tetragonal MgTiPt₆ [P4/mmm]
functional: DFT (PBEsol)
average volume per atom: 14.8 Å^3/atom

tetragonal TaRh₂Al [P4/mmm]
functional: HSE06 hybrid DFT
average volume per atom: 14.3 Å^3/atom

orthorhombic LaYZnAl [Imm2]
functional: HSE06 hybrid DFT
average volume per atom: 25.5 Å^3/atom

cubic TiCu₇ [Fm3̄m]
functional: r2SCAN meta-GGA
average volume per atom: 12.2 Å^3/atom

Ti6Mo2Cu3Ni [I4mm]
functional: PET-OMat-S (machine-learned potential)
average volume per atom: 14.9 Å^3/atom

monoclinic scandium(III) oxide [C2/m]
functional: DFT-LDA
average volume per atom: 11.6 Å^3/atom
measured: Sc2O3 (Ia-3): volume = 11.96 Å³/atom (diffraction)

tetragonal MnFe₂Ni [I4/mmm]
functional: PET-OMat-S (machine-learned potential)
average volume per atom: 11.3 Å^3/atom

Zn4SeS3Br4 [P1]
functional: DFT (PBEsol)
average volume per atom: 24.1 Å^3/atom